Calculated properties

ZrTiO4 (space group I41/a)
functional: PBEsol
ω_max(Γ) of the simulation cell: 761.1 cm⁻¹

ZnInGaTe₄ (space group C2, no. 5)
functional: PBEsol
ZnIn₂Te₄–ZnGa₂Te₄ mixing energy (I-4 endmembers as reference): 1.685 meV/atom

Pt₃S₂Se₄ (space group C2/m, no. 12), neutral Pt antisite on the S site, periodic cell with 27 atoms
functional: rev-vdW-DF2
density of electronic states g(E) within roughly 0.4 eV on either side of the Fermi level: 0.238 states/eV per atom

PtNiAl₂(100) surface (space group I4/mmm, no. 139), slab thickness = 8.3 Å
functional: SevenNet-0 (machine-learned potential)
surface energy γ: 1.04 J/m²

Ga2Al3P4As (space group R3m), (11-20) surface, 3.9 Å film
functional: PBE
average nearest-neighbor distance ⟨d_NN⟩: 2.320 angstrom
separation of the film's two opposite outermost atomic planes: 2.669 angstrom
shortest interatomic distance: 2.300 angstrom

argutite (germanium oxide), (100) facet, slab thickness = 4.4 Å
functional: PBEsol
calculated energy gap: 2.63 eV
observed: bulk GeO2 (rutile, P42/mnm): band gap 4.68 eV (10 K, optical absorption)

Au (gold), neutral N interstitial defect, periodic cell with 27 atoms
functional: rVV10
remark: doubtful
density of electronic states g(E) within roughly 0.4 eV on either side of the Fermi level: 0.325 states/eV per atom

Nb3MoCN2 (space group I4mm), (100) surface, 6.5 Å film
functional: r2SCAN
surface energy γ: 1.64 J/m²

CoNiAsP (space group Pmm2, no. 25)
functional: PBE
remark: doubtful: the cell and its end members may not have kept one structure
CoNiAs₂–CoNiP₂ mixing energy (Pmma endmembers as reference): 16.18 meV/atom

Pd₂SiGe (space group Pmc2₁, no. 26)
functional: r2SCAN
cell parameter a: 3.497 angstrom
b lattice parameter: 6.214 angstrom
lattice constant c: 5.697 angstrom

NbP (niobium monophosphide) (space group P-6m2, no. 187), (11-20) facet, slab thickness = 6.6 Å
functional: r2SCAN
average nearest-neighbor distance ⟨d_NN⟩: 2.472 angstrom
separation of the film's two opposite outermost atomic planes: 5.000 angstrom
shortest interatomic distance: 2.444 angstrom

ScTiN₂(010) surface (space group Pmmn, no. 59), slab thickness = 6.6 Å
functional: AM05
density of electronic states g(E) within roughly 0.2 eV on either side of the Fermi level: 0.318 states/eV per atom

GaTe (gallium monotelluride), neutral Te vacancy in a sheet, biaxial strain ε_∥ = +2.4%, cell size 36 atoms
functional: LDA
remark: doubtful
conduction band minimum below the vacuum level: 4.68 eV

alpha-Bi₂Pd(010) surface (space group C2/m, no. 12), slab thickness = 6.4 Å
functional: PBE
density of electronic states g(E) within roughly 0.2 eV on either side of the Fermi level: 0.552 states/eV per atom

Mg5ZnO6 (space group C2/m), N substituting for O (next to 5 Mg and 1 Zn), 16.7% N
functional: PBE+D3
remark: doubtful: the moment doesn't fit the electron count, so bands are partly filled on this k-mesh
total spin magnetic moment of the cell: 0.778 μ_B
largest local magnetic moment (spin contribution): 0.463 μ_B

HfSnS₄(110) surface (space group Imma, no. 74), slab thickness = 7.7 Å
functional: HSE06@PBE
conduction band minimum below the vacuum level: 4.94 eV